r²SCAN+U run on K4Fe3BO8 [Cc, No. 9] finished: largest local moment = 3.68 μB, μ_0M_s = 0.00 T, energy of the lowest non-ferromagnetic order relative to the ferromagnetic state = -160 meV per magnetic atom
r²SCAN+U run on Fe4Si5O5(PO4)(P2O7)5 [P1] (remark: the magnetic order is undecided) finished: largest local moment = 4.11 μB, μ_0M_s = 0.01 T, energy of the lowest non-ferromagnetic order relative to the ferromagnetic state = -6 meV per magnetic atom
DFT-r2SCAN run on Cr2Ga3Si [Aem2] finished: largest local moment = 3.34 μB, μ_0M_s = 0.00 T, abs(P(EF)) = 0.00 %, energy of the lowest non-ferromagnetic order relative to the ferromagnetic state = -180 meV per magnetic atom
DFT-r2SCAN run on CrIr [Pmma, No. 51] finished: largest local moment = 2.39 μB, μ_0M_s = 0.00 T, abs(P(EF)) = 0.00 %, energy of the lowest non-ferromagnetic order relative to the ferromagnetic state = -330.2 meV per magnetic atom
DFT-r2SCAN run on ZrFe5Ge [P63/mmc, No. 194] finished: largest local moment = 2.76 μB, μ_0M_s = 0.00 T, abs(P(EF)) = 0.00 %, energy of the lowest non-ferromagnetic order relative to the ferromagnetic state = -9 meV per magnetic atom
r²SCAN+U run on IrV2O5 [Pmn21] (remark: the magnetic order is undecided) finished: largest local moment = 0.86 μB, μ_0M_s = 0.29 T, abs(P(EF)) = 14 %, energy of the lowest non-ferromagnetic order relative to the ferromagnetic state = 0.0 meV per magnetic atom
r²SCAN+U+rVV10 run on FeGeF7 [Imma] finished: largest local moment = 4.09 μB, μ_0M_s = 0.00 T, energy of the lowest non-ferromagnetic order relative to the ferromagnetic state = -44 meV per magnetic atom
DFT-r2SCAN run on VCo4Be20Al5 [I-4, No. 82] finished: largest local moment = 1.87 μB, μ_0M_s = 0.17 T, abs(P(EF)) = 87 %, energy of the lowest non-ferromagnetic order relative to the ferromagnetic state = 23 meV per magnetic atom
DFT-r2SCAN run on GaMoO2 [P21/m] finished: largest local moment = 0.44 μB, μ_0M_s = 0.00 T, abs(P(EF)) = 0.00 %, energy of the lowest non-ferromagnetic order relative to the ferromagnetic state = -38 meV per magnetic atom
r²SCAN+rVV10 run on TaFe2As3 [I4/mmm, No. 139] (remark: the magnetic order is undecided) finished: largest local moment = 2.68 μB, μ_0M_s = 0.62 T, abs(P(EF)) = 19 %, energy of the lowest non-ferromagnetic order relative to the ferromagnetic state = 2 meV per magnetic atom
r²SCAN+rVV10 run on CoGa2VTe6 [C2/m, No. 12] finished: largest local moment = 2.39 μB, μ_0M_s = 0.00 T, abs(P(EF)) = 0.00 %, energy of the lowest non-ferromagnetic order relative to the ferromagnetic state = -8.6 meV per magnetic atom
DFT-r2SCAN run on Pr3Lu3CrSbTe [Pnnm] (remark: 4f moments left out; the magnetic order is undecided) finished: largest local moment = 3.88 μB, μ_0M_s = 0.00 T, abs(P(EF)) = 0.00 %, energy of the lowest non-ferromagnetic order relative to the ferromagnetic state = -2 meV per magnetic atom
r²SCAN+U run on CaNiScO4 [P21/c, No. 14] finished: largest local moment = 1.04 μB, μ_0M_s = 0.00 T, energy of the lowest non-ferromagnetic order relative to the ferromagnetic state = -3 meV per magnetic atom
DFT-r2SCAN run on D03 Fe3Ge finished: largest local moment = 2.71 μB, μ_0M_s = 1.76 T, abs(P(EF)) = 47 %, energy of the lowest non-ferromagnetic order relative to the ferromagnetic state = 96 meV per magnetic atom; vs observed: saturation moment per atom 1.323 μB (saturation magnetisation); Fe3Ge (Pm-3m): ordered moment 2.2 μB (for Fe, by magnetisation measurements)
r²SCAN+U run on LaV3O6 [P212121, No. 19] (remark: the magnetic order is undecided) finished: largest local moment = 1.51 μB, μ_0M_s = 0.00 T, energy of the lowest non-ferromagnetic order relative to the ferromagnetic state = -19 meV per magnetic atom
DFT-r2SCAN run on Ag2HfIrO5 [P1, No. 1] (remark: the magnetic order is undecided) finished: largest local moment = 0.67 μB, μ_0M_s = 0.04 T, abs(P(EF)) = 10 %
DFT-r2SCAN run on Na4YTi3Se8 [R-3m, No. 166] (remark: the magnetic order is undecided) finished: largest local moment = 0.88 μB, μ_0M_s = 0.10 T, energy of the lowest non-ferromagnetic order relative to the ferromagnetic state = 0.0 meV per magnetic atom
DFT-r2SCAN run on MoSi2-type FeAl2 [I4/mmm, No. 139] finished: largest local moment = 0.91 μB, μ_0M_s = 0.00 T, abs(P(EF)) = 0.00 %, energy of the lowest non-ferromagnetic order relative to the ferromagnetic state = -17 meV per magnetic atom
DFT-r2SCAN run on NdY2ZrCr6Mn2Al6C6 [Cm, No. 8] (remark: 4f moments left out) finished: largest local moment = 2.56 μB, μ_0M_s = 0.08 T, abs(P(EF)) = 4 %, energy of the lowest non-ferromagnetic order relative to the ferromagnetic state = -41 meV per magnetic atom
DFT-r2SCAN run on W2MnCoB2 [Pmc21] finished: largest local moment = 2.30 μB, μ_0M_s = 0.00 T, abs(P(EF)) = 0.00 %, energy of the lowest non-ferromagnetic order relative to the ferromagnetic state = -15.7 meV per magnetic atom
DFT-r2SCAN run on Fe3CoAl4 [I4/mmm, No. 139] finished: largest local moment = 2.13 μB, μ_0M_s = 0.12 T, abs(P(EF)) = 5 %
r²SCAN+rVV10 run on RuVO5 [C2/c] finished: largest local moment = 1.15 μB, μ_0M_s = 0.00 T, energy of the lowest non-ferromagnetic order relative to the ferromagnetic state = -177 meV per magnetic atom
DFT-r2SCAN run on Fe4Be21B3 [R-3m, No. 166] (remark: the magnetic order is undecided) finished: largest local moment = 2.19 μB, μ_0M_s = 0.10 T, abs(P(EF)) = 20 %
DFT-r2SCAN run on Tc2Be17 [R-3m] finished: largest local moment = 0.31 μB, μ_0M_s = 0.06 T, abs(P(EF)) = 29 %, energy of the lowest non-ferromagnetic order relative to the ferromagnetic state = 7 meV per magnetic atom
DFT-r2SCAN run on RuOs2O6 [P42/mnm, No. 136] finished: largest local moment = 0.27 μB, μ_0M_s = 0.02 T, abs(P(EF)) = 9 %
DFT-r2SCAN run on FeRu2B [P-6m2, No. 187] finished: largest local moment = 3.16 μB, μ_0M_s = 0.00 T, abs(P(EF)) = 0.00 %, energy of the lowest non-ferromagnetic order relative to the ferromagnetic state = -124 meV per magnetic atom
DFT-r2SCAN run on MnAl3N4 [P-4m2] finished: largest local moment = 3.18 μB, μ_0M_s = 0.00 T, abs(P(EF)) = 0.00 %, energy of the lowest non-ferromagnetic order relative to the ferromagnetic state = -18 meV per magnetic atom
r²SCAN+rVV10 run on CuSnOF7 [P1] finished: largest local moment = 1.12 μB, μ_0M_s = 0.00 T, abs(P(EF)) = 0.00 %, energy of the lowest non-ferromagnetic order relative to the ferromagnetic state = -34 meV per magnetic atom
DFT (LDA) run on Ti5Fe3Rh5Sn5 [I-4m2, No. 119] finished: largest local moment = 1.33 μB, μ_0M_s = 0.00 T, abs(P(EF)) = 0.00 %, energy of the lowest non-ferromagnetic order relative to the ferromagnetic state = -26 meV per magnetic atom
DFT-r2SCAN run on La6Fe2Ga [Immm, No. 71] finished: largest local moment = 2.61 μB, μ_0M_s = 0.01 T, abs(P(EF)) = 6 %, energy of the lowest non-ferromagnetic order relative to the ferromagnetic state = -63 meV per magnetic atom
r²SCAN+rVV10 run on TaCo2As3 [Cmcm, No. 63] finished: largest local moment = 1.44 μB, μ_0M_s = 0.27 T, abs(P(EF)) = 1 %, energy of the lowest non-ferromagnetic order relative to the ferromagnetic state = 7 meV per magnetic atom
r²SCAN+rVV10 run on Mn9C2N4 [P42/mnm, No. 136] finished: largest local moment = 3.15 μB, μ_0M_s = 0.00 T, abs(P(EF)) = 0.00 %, energy of the lowest non-ferromagnetic order relative to the ferromagnetic state = -138 meV per magnetic atom